First-principles data

tetragonal La1 O4 P1 (I4_1/amd) by GGA-PBEsol → wavenumber of the lowest-lying optical phonon at the Brillouin zone centre (negative if imaginary) 103.2 1/cm, mean electronic dielectric constant ε∞ 3.422, n_avg (long-wavelength limit, mean over directions) 1.850, birefringence (ne − no) 0.117 [experiment: La1 O4 P1 (monazite, P21/c): refractive index = 1.785 (at 589 nm, least principal value)]
trigonal C1 Hf1 Mo1 N1 (P3m1) by GGA-PBEsol → formation energy -0.54 eV per atom
monoclinic Al3 O8 Sc1 Zn2 (Cm) by GGA-PBE (remark: doubtful) → hole effective mass mh* harmonically averaged over directions 2.223 m₀
monoclinic As1 La1 P2 (C2/m), (010)-plane biaxial strain: +1.5% by PET-OMat-S (machine-learned potential) → volume 21.9 Å³/atom
orthorhombic Ga2 Nb1 Sc1 (Pmm2) by GGA-PBEsol → N(E) within ~0.2 eV of EF 0.700 states/eV per atom, Fermi velocity averaged over the Fermi surface 3.050 10⁵ m/s
alpha-AlF3 (R-3c) by DFT-LDA → volume 9.7 Å³/atom [experiment: volume = 10.92 Å³/atom (diffraction)]
cubic Cd1 Mg2 Tl1 (F-43m) by r²SCAN → N(E) within ~0.2 eV of EF 0.442 states/eV per atom
hexagonal Ga1 In1 S2 (P-6m2) by PET-OMat-S+D3(BJ) (machine-learned potential) → wavenumber of the lowest-lying optical phonon at the Brillouin zone centre (negative if imaginary) 29.29 1/cm
rhombohedral Co1 Ge2 Hf1 Si2 (R3m), (11-20)-plane biaxial strain: -2% by AM05 → N(E) within ~0.2 eV of EF 0.264 states/eV per atom, strain energy Es 10.19 meV per atom, mean in-plane stress σ∥ (positive = tensile) -5.199 GPa
Pt2Al (P63/mmc) by EAM (force field) (remark: doubtful: it relaxed to a cell whose proportions differ from the given one's by over 8%) → volume 15.4 Å³/atom
orthorhombic Ga1 In2 P3 (Imm2), +6.75% shear deformation between [010] and [001] by MACE-MPA-0 (machine-learned potential) → strain energy Es 15.45 meV per atom, stress in shear 2.965 GPa
cubic Ca1 Pd2 (Fd-3m), with the lattice vectors of CaAl2 by r²SCAN → mean NN distance 2.986 Å, average of the 6 shortest interatomic distances from the Pd site 2.824 Å